{"compound": "K₂Mn(SO₄)₂·2H₂O", "space_group": "P1̄", "method": "HSE06+D3", "remark": "D3 may have made this false", "computed bandgap [eV]": 6.0}
{"compound": "hexagonal perovskite Ba₅Nb₄O₁₅", "method": "HSEsol", "unit cell dimension a [angstrom]": 5.741, "length of lattice vector c [angstrom]": 11.684, "experiment": "a = 5.79, c = 11.75 Å (Ba5Ta4O15 type)"}
{"compound": "scheelite-type MoO₄Sr", "space_group": "I4₁/a", "method": "rVV10", "atomic volume [A^3/atom]": 15, "experiment": "volume = 14.59 Å³/atom (diffraction)"}
{"compound": "Cl₂NbS₂", "space_group": "C2/m", "method": "rev-vdW-DF2", "E_f [eV/atom]": -1.2}